Computed values

Co2AgCu [P4mm] | DFT-r2SCAN (remark: doubtful: it includes the strain energy of another functional's geometry) | ΔHf: 0.2 eV/atom
Sr2ZrRuO6 [P4/mmm] | MACE-MPA-0 (machine-learned potential) | ΔHf: -2.6 eV/atom
K3NaTeSeO8 [P3m1, trigonal] | DFT (LDA) (remark: doubtful: it includes the strain energy of another functional's geometry) | ΔHf: -1.6 eV/atom
In3GaAs2Sb2 [Fmm2, orthorhombic] | PET-MAD-S 1.6 (machine-learned potential) | ΔHf: -0.3 eV/atom
Al2B2P3N [Pm, monoclinic] | SCAN (remark: doubtful: it includes the strain energy of another functional's geometry) | ΔHf: -0.5 eV/atom
SnCuO2 [Cm, monoclinic] | PBE+rVV10L (remark: doubtful: it includes the strain energy of another functional's geometry) | ΔHf: -0.8 eV/atom
Ni2Au [C2/m, monoclinic] | DFT-PBEsol (remark: doubtful: it includes the strain energy of another functional's geometry) | ΔHf: 0.2 eV/atom
Hf2S2TeSe [P-1, triclinic] | SevenNet-l3i5 (machine-learned potential) (remark: doubtful: it includes the strain energy of another functional's geometry) | ΔHf: -1.3 eV/atom
CeAgCuGe2 [I-4m2] | DFT-PBE | ΔHf: -0.4 eV/atom
Zn2CdGa2GeO8 [Cm, monoclinic] | DFT-PBE | ΔHf: -1.5 eV/atom
MnPSe3 [R-3], sheet, 1 layer | PET-OMat-S (machine-learned potential) (remark: not the ground state; doubtful: it includes the strain energy of another functional's geometry) | ΔHf: -0.3 eV/atom
aluminum orthoniobate [Cmmm, orthorhombic] | DFT-r2SCAN (remark: doubtful: it includes the strain energy of another functional's geometry) | ΔHf: -3.1 eV/atom
beta-GaSe [P63/mmc], sheet, 1 layer | PET-OMAD-S (machine-learned potential) (remark: doubtful: it includes the strain energy of another functional's geometry) | ΔHf: -0.5 eV/atom
Co2Ni2GeSi3 [Pm, monoclinic] | DFT (LDA) | ΔHf: -0.5 eV/atom
rock-salt columbium carbide | DFT-PBEsol (remark: doubtful: it includes the strain energy of another functional's geometry) | ΔHf: -0.6 eV/atom [observed: formation enthalpy -141 kJ/mol]
In4Ga4As3P5 [Amm2, orthorhombic] | DFT (LDA) (remark: doubtful: it includes the strain energy of another functional's geometry) | ΔHf: -0.3 eV/atom
BaAl2Te4 [I422, tetragonal] | PET-MAD-S 1.6+D3(BJ) (machine-learned potential) | ΔHf: -1.1 eV/atom
Cd2Zn2SnGeO8 [Pmm2, orthorhombic] | DFT-PBEsol | ΔHf: -1.5 eV/atom
SbGaSe2Te [Cm, monoclinic] | PET-OMAD-S (machine-learned potential) (remark: doubtful: it includes the strain energy of another functional's geometry) | ΔHf: -0.3 eV/atom
Ga2TeSe [P63mc], sheet, 1 layer | PBE+D3(BJ) | ΔHf: -0.4 eV/atom
Cd3SeTe2 [Imm2, orthorhombic] | r²SCAN+D4 (remark: doubtful: it includes the strain energy of another functional's geometry) | ΔHf: -0.6 eV/atom
NbMoSe4 [Cm], sheet, 1 layer | vdW-DF-cx | ΔHf: -0.7 eV/atom
Zn4SnGeSi2N8 [P1, triclinic] | MACE-MPA-0 (machine-learned potential) | ΔHf: -0.5 eV/atom
Bi4Sb4Te3Se3 [Cm] | DFT-PBEsol (remark: doubtful: it includes the strain energy of another functional's geometry) | ΔHf: -0.1 eV/atom